Simulation summary

formula	space group	system	experimental value	functional	remark	result
Cd2MgTe4Zn	C2	I substitutional on Te (site 1 of 5), 1 in 16	-	HSE	-	calculated widest band gap in the vicinity of the Fermi level 1.861 eV; calculated E_gap (HOMO-LUMO) 0.000 eV
Mg8PSe7	Cm	far pair	-	revPBE0	doubtful	calculated widest band gap in the vicinity of the Fermi level 2.188 eV
HgZnSSe	Pm	Sb substituting for Zn (site 1 of 3), 1 in 6	-	HSE	-	calculated widest band gap in the vicinity of the Fermi level 0.554 eV; calculated E_gap (HOMO-LUMO) 0.000 eV
CdSe4Zn3	Pmm2	In substitutional on Zn (site 2 of 2), 1 in 12	CdSe4Zn3 (alloy, F-43m): band gap = 2.46 eV (film, 15 K, photoluminescence)	r2SCAN+D3(BJ)	-	calculated widest band gap in the vicinity of the Fermi level 1.333 eV; calculated E_gap (HOMO-LUMO) 0.000 eV
chalcopyrite CdP2Sn	-	N substitutional on P, 1 in 16	undoped CdP2Sn (chalcopyrite, I-42d): band gap = 1.17 eV (298 K, direct)	HSE	-	calculated widest band gap in the vicinity of the Fermi level 0.898 eV; calculated E_gap (HOMO-LUMO) 0.898 eV
Ba2BiNbO6	C2/m	Sb substitutional on Bi, 1 in 4	Ba2BiNbO6 (double perovskite, R-3): band gap = 2.8 eV (film, 300 K, UV-vis-NIR absorption)	HSE	-	calculated widest band gap in the vicinity of the Fermi level 3.282 eV; calculated E_gap (HOMO-LUMO) 3.282 eV
Be2CuGaTe4	I-42m	In substitutional on Ga, 1 in 4	-	HSE	-	calculated widest band gap in the vicinity of the Fermi level 1.635 eV; calculated E_gap (HOMO-LUMO) 1.635 eV
BeH2	I-42d	neutral H vacancy, 48-atom cell	-	rev-vdW-DF2	doubtful	calculated widest band gap in the vicinity of the Fermi level 1.752 eV
chalcopyrite AgGaSe2	-	Hf substitutional on Ag, 1 in 8	undoped AgGaSe2 (I-42d): band gap = 1.77 eV (optical transmission edge)	HSE	-	calculated widest band gap in the vicinity of the Fermi level 0.927 eV; calculated E_gap (HOMO-LUMO) 0.000 eV
ScAl3N4	Amm2	neutral O interstitial, 64-atom cell	-	DD-r2SCANH	-	calculated widest band gap in the vicinity of the Fermi level 4.612 eV; calculated E_gap (HOMO-LUMO) 4.612 eV
B-type O3Sc2	C2/m	Ti substitutional on Sc (site 2 of 3), 1 in 18	undoped O3Sc2 (cubic, Ia-3): band gap = 6.0 eV	DD-PBE0	-	calculated widest band gap in the vicinity of the Fermi level 2.776 eV; calculated E_gap (HOMO-LUMO) 2.764 eV; net spin magnetization integrated over the cell 1 μ_B; maximum local spin moment 0.730 μ_B
chalcopyrite As2CdSi	-	-	band gap = 1.6 eV	optPBE-vdW	-	calculated widest band gap in the vicinity of the Fermi level 0.581 eV; calculated E_gap (HOMO-LUMO) 0.581 eV
BaCs2Sn2Te4	C2/m	-	-	r²SCAN	-	calculated widest band gap in the vicinity of the Fermi level 0.904 eV; calculated E_gap (HOMO-LUMO) 0.904 eV
monoclinic LaTaO4	P21/c	-	-	mBEEF	-	calculated widest band gap in the vicinity of the Fermi level 3.833 eV; calculated E_gap (HOMO-LUMO) 3.833 eV
Ba4HfO6	R-3c	Sb substitutional on Hf, 1 in 4	-	HSE	-	calculated widest band gap in the vicinity of the Fermi level 2.835 eV; calculated E_gap (HOMO-LUMO) 0.921 eV; net spin magnetization integrated over the cell 1 μ_B; maximum local spin moment 0.195 μ_B
S2Se8Sn4Zr	P3m1	P substitutional on Se (site 5 of 8), 1 in 24	-	r2SCAN50	-	calculated widest band gap in the vicinity of the Fermi level 2.741 eV; calculated E_gap (HOMO-LUMO) 2.741 eV; net spin magnetization integrated over the cell 1 μ_B; maximum local spin moment 0.511 μ_B
O4SnSr2	P4_2/ncm	-	O4SnSr2 (Cmce): optical gap = 4.6 eV (roughly, at an unstated temperature, by optical absorption)	LDA	-	calculated widest band gap in the vicinity of the Fermi level 3.160 eV; calculated E_gap (HOMO-LUMO) 3.160 eV
Rb2MgZn2Se4	C2/m	-	-	PBEsol+D3	-	calculated widest band gap in the vicinity of the Fermi level 1.906 eV; calculated E_gap (HOMO-LUMO) 1.906 eV
Cd2Se5Zn3	R3m	neutral Se vacancy (site 4 of 5), 40-atom cell	-	LDA	-	calculated widest band gap in the vicinity of the Fermi level 0.835 eV; calculated E_gap (HOMO-LUMO) 0.835 eV
α-OPb	-	In substitutional on Pb, 1 in 16	undoped OPb (α-OPb litharge, tetragonal, P4/nmm): band gap = 1.92 eV	HSE	-	calculated widest band gap in the vicinity of the Fermi level 1.299 eV; calculated E_gap (HOMO-LUMO) 1.299 eV; net spin magnetization integrated over the cell 1 μ_B; maximum local spin moment 0.277 μ_B
F6LiRu	P312	neutral native Li interstitial, 24-atom cell	-	GGA-PBEsol	-	calculated widest band gap in the vicinity of the Fermi level 1.742 eV; calculated E_gap (HOMO-LUMO) 0.000 eV
YVO4	I41/amd	-	band gap = 3.8 eV	GGA-PBEsol	-	calculated widest band gap in the vicinity of the Fermi level 2.926 eV; calculated E_gap (HOMO-LUMO) 2.926 eV
HgK2SiTe4	I-42m	-	-	r²SCAN	-	calculated widest band gap in the vicinity of the Fermi level 1.082 eV; calculated E_gap (HOMO-LUMO) 1.082 eV
CuGaSnSe4	I-4	Ge substituting for Ga, 1 in 5	undoped CuGaSnSe4 (tetragonal): band gap = 1.42 eV	HSE	-	calculated widest band gap in the vicinity of the Fermi level 1.259 eV; calculated E_gap (HOMO-LUMO) 0.000 eV
HfS3	P2_1/m	In substitutional on S (site 1 of 3), 4.17% In	undoped HfS3 (P21/m): band gap = 1.95 eV	HSE	-	calculated widest band gap in the vicinity of the Fermi level 0.251 eV; calculated E_gap (HOMO-LUMO) 0.000 eV; maximum local spin moment 0.078 μ_B
Zn2SiO4	I-42d	Be substituting for Si, 1 in 6	undoped Zn2SiO4 (willemite, R-3): band gap = 5.4 eV	DD-r2SCANH	-	calculated widest band gap in the vicinity of the Fermi level 2.651 eV; calculated E_gap (HOMO-LUMO) 2.541 eV; net spin magnetization integrated over the cell 2 μ_B; maximum local spin moment 0.433 μ_B
Ba3CaTe4	Cmmm	neutral Ca-on-Ba antisite defect (site 2 of 2), 32-atom cell	-	HISS	-	calculated widest band gap in the vicinity of the Fermi level 2.532 eV; calculated E_gap (HOMO-LUMO) 2.532 eV
V2O3F3	P1	Mo substituting for V (site 1 of 4), 1 in 12	-	HSE03	doubtful	calculated widest band gap in the vicinity of the Fermi level 2.506 eV
Al3In2N7Sc2	R-3m	-	-	EV93	-	calculated widest band gap in the vicinity of the Fermi level 1.569 eV; calculated E_gap (HOMO-LUMO) 1.569 eV
In2N6Sc3Y	C2	Hg substitutional on In (site 1 of 2), 25% Hg	-	GGA-PBEsol	-	calculated widest band gap in the vicinity of the Fermi level 1.306 eV; calculated E_gap (HOMO-LUMO) 0.020 eV
BeV2O6	C2	neutral Be interstitial, 36-atom cell	-	PBE0	-	calculated widest band gap in the vicinity of the Fermi level 3.276 eV; calculated E_gap (HOMO-LUMO) 3.276 eV; net spin magnetization integrated over the cell 2 μ_B
Cl2FHSr2	P-4m2	-	-	GGA-PBEsol	-	calculated widest band gap in the vicinity of the Fermi level 4.162 eV; calculated E_gap (HOMO-LUMO) 4.162 eV